Computed values

According to r²SCAN+rVV10, MgBe2S3 [Cmc21] has a shear modulus of 43 GPa and a Young's modulus of 110 GPa.

According to r²SCAN+rVV10, ZnAl2GeSb4 [I-4] (temperature: 300) has a lattice thermal conductivity in its best direction at 300 K by the Boltzmann equation in r2SCAN of 28.55 W/(m K), a mean lattice thermal conductivity with one isotope of each element at 300 K by the Boltzmann equation in r2SCAN of 28.14 W/(m K), a share of the heat-carrying phonons' scattering that is by four-phonon collisions at 300 K by the Boltzmann equation in r2SCAN of 15.8 %, a free path beyond which half of the heat is carried at 300 K by the Boltzmann equation in r2SCAN of 743.6 nm, a lattice thermal conductivity along a at 300 K by the Boltzmann equation in r2SCAN of 28.55 W/(m K) and a lattice thermal conductivity along b at 300 K by the Boltzmann equation in r2SCAN of 28.55 W/(m K).

At the Boltzmann equation in PET-OMat, on a structure that the potential relaxed and DFT didn't level, Mg3Ni2Mn3O8 [R-3m] (temperature: 300) (remark: without scattering by spins) shows a mean lattice thermal conductivity at 300 K by the Boltzmann equation in a learned potential of 9.94 W/(m K), a lattice thermal conductivity in its best direction at 300 K by the Boltzmann equation in a learned potential of 10.03 W/(m K), a lattice thermal conductivity in its worst direction at 300 K by the Boltzmann equation in a learned potential of 9.74 W/(m K), a ratio of the best direction's lattice thermal conductivity to the worst's at 300 K by the Boltzmann equation in a learned potential of 1.03, a mean lattice thermal conductivity with one isotope of each element at 300 K by the Boltzmann equation in a learned potential of 10.03 W/(m K) and a lattice thermal conductivity along a at 300 K by the Boltzmann equation in a learned potential of 10.03 W/(m K).

At the r²SCAN+D4, without spin-orbit coupling level, stibnite-type Bi2S3 shows a mean electron effective mass of 0.51 m_e. Measurements on it find an electron mass of 0.76 m_e (polycrystal, 3.4e+19 carriers per cm³, 295 K).

According to r²SCAN, U2V2C3 (31-1) [C2/m] has a work function of 3.22 eV.

According to HSE06, Na2Ag4PbBr4Cl4 [I4/mmm] has a calculated band gap of 2.50 eV.

According to Boltzmann equation in PET-MAD, on a structure that the potential relaxed and DFT didn't, MgSe [P63mc] (temperature: 300, grain: 20) has a mean lattice thermal conductivity in grains of 20 nm at 300 K by the Boltzmann equation in a learned potential of 5.22 W/(m K).

At the optB86b-vdW level, half-Heusler HfCoSb shows a calculated least direct gap of 1.89 eV.

At the linear response in r²SCAN level, CoNi2Ga7 [I4/mmm] (spin-orbit: if heavy) shows an electron-phonon coupling λ of 0.60.

At the a fit to the RPA's screening (on r²SCAN's bands) level, GaAl2F7 [Pmc21] shows an inverse range of the screening of 1.13 Å⁻¹.

According to r²SCAN, Zr2Nb [P-3m1] has a bulk modulus of 109 GPa.

At the r²SCAN+U level, Sm2Gd2Cu2TiO10 [P21/c] shows a density of 7.52 g/cm³ and an energy above competing phases of 20 meV/atom.

According to r²SCAN, TiTc2Si (110) [Fm-3m] has a surface energy of 2.34 J/m2.

At the r²SCAN+U level, MnGeO4 [Cmmm] shows a formation energy of -1.88 eV/atom.

At the r²SCAN level, the (010) surface of Tb6IrSe5 [C2/m] shows a surface energy of 0.83 J/m2.

According to r²SCAN, Re3H [P-31m] has a bulk modulus of 374 GPa.

According to r²SCAN, TiNb3 [Immm] (spin-orbit: if heavy) has a logarithmic mean energy of the phonons that couple of 13.8 meV, a London penetration depth without defects in r2SCAN, with any correction for spin-orbit coupling of 52 nm, a coherence length without defects in r2SCAN, with any correction for spin-orbit coupling of 9 nm, a spread of the superconducting gap over the Fermi surface in r2SCAN, with any correction for spin-orbit coupling of 24 % and a product of λ and the phonons' mean square energy in r2SCAN, with any correction for spin-orbit coupling of 410 meV².

According to r²SCAN, CoAl2 (110) [Fm-3m] (no spin) has a surface energy of 1.68 J/m2.

According to HSE06, Mg2Mo3O8 [P63mc] has a volume of 10.9 Å³/atom. Measurements on it find a volume of 10.93 Å³/atom (293 K, diffraction).

At the r²SCAN level, BiScGeTe4 [Pnma] shows a formation energy of -0.58 eV/atom.

According to r²SCAN+rVV10, CaIn2P2 [P63/mmc] has a bulk modulus of 62 GPa.

At the r²SCAN level, ZrNb2C3 [I4/mmm] shows a density of 7.34 g/cm³, an energy above competing phases of 34 meV/atom, a cohesive energy of 7.65 eV/atom and a states at Fermi level of 0.32 per eV per atom.

At the r²SCAN level, TlPb6MnFeSi6O21 [R-3] shows a shear modulus of 31 GPa and a Young's modulus of 78 GPa.

According to r²SCAN, SrLu2O4 [Cmcm] has a net magnetic moment of 0.00 μB/atom.